1. tetragonal BaClI (P4/nmm, no. 129): HSE06@PBE calculated energy band gap 4.50 eV
2. rhombohedral NaSbTe2 (R-3m, no. 166), fixed AgSbTe2 cell: PBEsol calculated energy band gap 0.61 eV [experimental value: unstrained NaSbTe2 (alloy, Fm-3m): band gap 0.47 eV]
3. rhombohedral ordered In0.5Ga0.5N (R-3m, no. 166), under biaxial strain of -1% in the (0001) plane: r2SCAN calculated energy band gap 1.17 eV [experimental value: In0.5Ga0.5N (alloy, wurtzite, P63mc): band gap 1.75 eV (film, 295 K, optical absorption)]
4. cubic ordered Zn0.25Cd0.75Te (P-43m, no. 215): HSE06+D3(BJ) calculated energy band gap 1.70 eV
5. tetragonal TiSi2C3 (I-4m2, no. 119), under biaxial strain of -1% in the (001) plane: PBE calculated energy band gap 0.83 eV
6. cubic Tl3TaSe4 (I-43m, no. 217), fixed Tl3TaS4 cell: HSE06@PBE calculated energy band gap 2.59 eV
7. cubic BAs, under biaxial strain of +1.5% in the (001) plane: GW (G0W0 from PBE) calculated energy band gap 1.45 eV [experimental value: unstrained BAs (zincblende, F-43m): band gap 1.82 eV]
8. Ti2CSn MAX phase (P63/mmc, no. 194), under uniaxial strain of -1% in the [0001] direction: PBEsol calculated energy band gap 0.00 eV
9. tetragonal ZrWN (P4/nmm, no. 129): HSEsol calculated energy band gap 0.00 eV
10. CdZnTe2 (P-4m2), on the lattice of HgZnTe2: PBE0 calculated energy band gap 2.48 eV
11. rutile-type SiO2, under uniaxial strain of -1% in the [100] direction: GW (G0W0 from PBE) calculated energy band gap 8.44 eV [experimental value: unstrained SiO2 (P42/mnm): optical gap 8.75 eV (single crystal, 290 K, optical absorption threshold)]
12. cubic ZrV3 (Fm-3m, no. 225): LDA calculated energy band gap 0.00 eV
13. ZnTe (F-43m), at 1.5 GPa: GLLB-SC calculated energy band gap 2.27 eV [experimental value: ZnTe (cubic, F-43m) at ambient pressure: band gap 2.25 eV (300 K)]
14. cubic BN, at p = 5 GPa: HSE06@PBE calculated energy band gap 5.88 eV [experimental value: BN (zincblende, F-43m) at ambient pressure: band gap 6.4 eV (300 K)]
15. NaCl-type NaBr, under biaxial strain of -1.5% in the (110) plane: PBEsol calculated energy band gap 4.04 eV [experimental value: unstrained NaBr (Fm-3m): band gap 7.4 eV]
16. CuAu-I ordered In0.5Ga0.5As: HSE03 calculated energy band gap 0.54 eV [experimental value: In0.5Ga0.5As (alloy, F-43m): band gap 0.72 eV (polycrystal, 300 K, direct, n = 5e16 to 2.5e18 cm-3, photoconductivity)]
17. rocksalt KBr (Fm-3m, no. 225), at p = 3 GPa: GW (G0W0 from LDA) calculated energy band gap 7.33 eV [experimental value: KBr (Fm-3m) at ambient pressure: band gap 7.4 eV]
18. rock-salt MgSe (Fm-3m), at 4.5 GPa: GW (G0W0 from LDA) calculated energy band gap 2.86 eV [experimental value: MgSe (zinc blende, F-43m) at ambient pressure: band gap 4.05 eV (300 K)]
19. rock-salt ScSe (Fm-3m), +1.5% uniaxial strain along [110], other dimensions held: r2SCAN calculated energy band gap 0.00 eV
20. InAl3Sb4 (P-43m): LDA calculated energy band gap 0.88 eV
21. tetragonal ordered Ga0.5Al0.5Sb (P-4m2, no. 115): GW (G0W0 from PBE) calculated energy band gap 0.98 eV
22. wurtzite SiC, under biaxial strain of +0.8% in the (11-20) plane: GW (G0W0 from PBEsol) calculated energy band gap 3.07 eV [experimental value: unstrained SiC (2H, P63mc): band gap 3.3 eV]
23. trigonal SrMg2N2 (P-3m1, no. 164), +1.6% (0001) biaxial strain, out-of-plane dimension fixed: PBE calculated energy band gap 1.29 eV
24. IrAu (P-6m2): PBEsol calculated energy band gap 0.00 eV
25. AlBNAs (R3m): LDA calculated energy band gap 0.29 eV
26. Ga-I, under uniaxial strain of +0.5% in the [100] direction: r2SCAN calculated energy band gap 0.00 eV [experimental value: unstrained Ga (Cmce): band gap 0 eV (a metal, no gap)]
27. cubic Li2ZnGe (F-43m, no. 216): PBEsol+D3(BJ) calculated energy band gap 0.00 eV
28. SnSi3 (P-4m2): LDA (remark: doubtful: the gap is so narrow that the bands may be crossed or inverted) calculated energy band gap 0.11 eV
29. Ca3NSb (Pm-3m): PBE calculated energy band gap 0.39 eV
30. zincblende GaP, at p = 2 GPa: B3LYP calculated energy band gap 2.83 eV [experimental value: GaP (F-43m) at ambient pressure: band gap 2.26 eV (300 K)]
31. cubic C (Fd-3m, no. 227), under biaxial strain of -1% in the (001) plane: GW (G0W0 from PBEsol) calculated energy band gap 5.28 eV [experimental value: unstrained C (diamond, Fd-3m): band gap 5.5 eV]
32. sphalerite (ZnS), under biaxial strain of -1% in the (001) plane: HSE06@PBE calculated energy band gap 3.41 eV [experimental value: unstrained ZnS (zincblende, F-43m): band gap 3.7 eV (300 K)]